At the DFT (PBEsol) level, MgHf3As4 (Pm-3m, #221) shows a volume of 19.5 Å³/atom.
At the r2SCAN meta-GGA level, LaS2 (C2/m, #12) shows a static dielectric constant of 15.1.
Experimentally, PbZrO3 (Pbam) at ambient pressure has a volume of 14.25 Å³/atom (300 K, diffraction). At the r2SCAN meta-GGA level, PbZrO3 (P21/m, #11) (P = 12 GPa) shows a volume of 12.8 Å³/atom.
According to DFT (PBEsol), SnSi3 (P-6m2, #187) (-0.5% strain applied along the [0001] axis) has a lowest optical phonon at the zone centre (negative if imaginary) of 45.93 cm⁻¹, a mean lattice thermal conductivity at 300 K of 31.66 W/(m K), a lattice thermal conductivity across the c axis at 300 K of 38.17 W/(m K), a lattice thermal conductivity along the c axis at 300 K of 18.64 W/(m K) and a mean lattice thermal conductivity at 300 K with a single isotope of each element of 34.33 W/(m K).
At the PBEsol+D3(BJ) level, Cd4Zn2Se3STe2 (C2, #5) (remark: doubtful: it includes the strain energy of another functional's geometry) shows a formation energy of -0.43 eV/atom.
At the rVV10 level, Fe4Pt5 (I4/mmm, #139) shows a magnetic moment of 1.39 μB/atom.
At the HSE03 level, PtIr2Cu3 (P-6m2, #187) ((0001) plane strained biaxially by +1.5%) shows a calculated band gap of 0.00 eV.
At the MACE-MPA-0 (machine-learned potential) level, ScZrCdZn (P4mm, #99) shows a volume of 20.3 Å³/atom.
At the r2SCAN meta-GGA level, Rh2ZnIn (P4/mmm, #123) ((110) plane strained biaxially by +1%) shows a lowest optical phonon at the zone centre (negative if imaginary) of 122.2 cm⁻¹.
According to HSE06+D3(BJ), HfPtSe2Te2 (Cm) has a density of states within about 0.4 eV of the Fermi level of 0.135 states/eV per atom.
At the MACE-MPA-0 (machine-learned potential) level, Ba4S3Te (Pmmm, #47) shows a volume of 36.4 Å³/atom.
At the DFT-LDA level, PtAu (P-3m1) shows a density of states within about 0.2 eV of the Fermi level of 0.962 states/eV per atom and a mean Fermi velocity of 4.263 10⁵ m/s.